Computed values

HSE06 predicts that V3TeBr4Cl3 (P1) has a theoretical E<sub>g</sub> of 1.93 eV. G0W0 from PBE predicts that γ-disilver tungstate (geometry: r2SCAN) has a theoretical E<sub>g</sub> of 3.56 eV. Measurements on it find a band gap of 3.21 eV (powder, diffuse reflectance). r²SCAN predicts that Sr5In3 (I4/mcm) has an imaginary part of the interband dielectric function at 3 eV of 3.9 and an imaginary part of the interband dielectric function at 5 eV of 3.8. G0W0 from r2SCAN, plus r2SCAN's shift by spin-orbit coupling predicts that γ-CuBr (F-43m) (on the r2SCAN structure) has a theoretical smallest direct gap of 2.43 eV. Measurements on it find a band gap of 2.94 eV (cubic, 300 K, direct). HSE06 with spin–orbit coupling predicts that GaSb/AlAs0.125P0.25Sb0.625 on GaSb(001) (remark: the electron barrier from the first layer into the second and hole barrier from the first layer into the second missed their lab checks) has an E<sub>c</sub>(AlAs<sub>0.125</sub>P<sub>0.25</sub>Sb<sub>0.625</sub>) - E<sub>c</sub>(GaSb) of 0.087 eV. r2SCAN with spin–orbit coupling predicts that holes in InS (P63/mmc) has a peak relaxation-time-normalized power factor at 900 K of 27 ×10¹⁰ W/(m K² s). r²SCAN gives the 189Os Mössbauer spectrum of Na2YOsO6 (P21/c) an Os quadrupole coupling constant of -2.87 mm/s, a principal component of the electric field gradient at the osmium site of -4.03 ×10²¹ V/m² and an EFG asymmetry parameter η at the Os site of 0.49. r²SCAN predicts that Ga<sub>4</sub>Pt<sub>3</sub>PdBa<sub>2</sub> (P-4m2, No. 115) has an EFG asymmetry parameter η at the Ba site of 0.17. r2SCAN+rVV10 predicts that Ag2In2Te3Se (C2) has a root-mean-square displacement of Ag along one axis at 298 K of 0.192 angstrom, a root-mean-square displacement of In along one axis at 298 K of 0.138 angstrom, a root-mean-square displacement of Te along one axis at 298 K of 0.140 angstrom and a root-mean-square displacement of Se along one axis at 298 K of 0.139 angstrom. HSE06 predicts that vanadium on the Cu site in CuAu-ordered copper indium disulfide (remark: further charges may be stable) has a full width at half maximum of the emission band at room temperature for electron capture at charge +2 of 0.34 eV. r2SCAN with spin–orbit coupling predicts that KLiCrCl6 (C2) has an orbital magnetic moment of chromium with spins along [4 0 −1] of -0.039 μ_B and an orbital magnetic moment of chromium with spins along [0.29 0 1] of -0.045 μ_B. r2SCAN with HSE06 band edges gives As<sub>O</sub> in tetragonal barium metatitanate (P4mm, No. 99) (Wyckoff position 1b at (0.5, 0.5, 0.04), most favourable chemical potential limit for the defect) (remark: further charges may be stable; By its imaginary polar vibration the perfect crystal would distort at 0 K, and these numbers are for the undistorted form) a defect formation energy at the valence band maximum (q = +3) of -2.56 eV, a defect formation energy at the valence band maximum (q = +2) of -0.02 eV, a defect formation energy at the valence band maximum (q = +1) of 2.23 eV, a defect formation energy at the valence band maximum (q = 0) of 4.67 eV and a defect formation energy at the valence band maximum (q = -1) of 7.06 eV. r²SCAN predicts that PtRuMg<sub>4</sub>La<sub>2</sub> (Amm2, No. 38) has a principal component of the electric field gradient at the platinum site of 29.6 ×10²¹ V/m² and an EFG asymmetry parameter η at the Pt site of 0.29. r²SCAN predicts that Au<sub>3</sub>Pt<sub>2</sub>Sr (P6/mmm, No. 191) has a principal component of the electric field gradient at the platinum site of -12.9 ×10²¹ V/m² and an EFG asymmetry parameter η at the Pt site of 0.00. r2SCAN with spin–orbit coupling predicts that conduction-band electrons in gamma-YPS (P2<sub>1</sub>/c, No. 14) has a Seebeck coefficient α for a doping density of 1e+21/cm³ at room temperature of -30 uV/K. r2SCAN+rVV10 with HSE06 band edges predicts that the orthorhombic Bi<sub>2</sub>SiO<sub>5</sub>(100)/orthorhombic MoO<sub>3</sub>(100) heterojunction (remark: this method missed its lab check) has an E<sub>c</sub>(Bi<sub>2</sub>SiO<sub>5</sub>) - E<sub>c</sub>(MoO<sub>3</sub>) of 2.42 eV.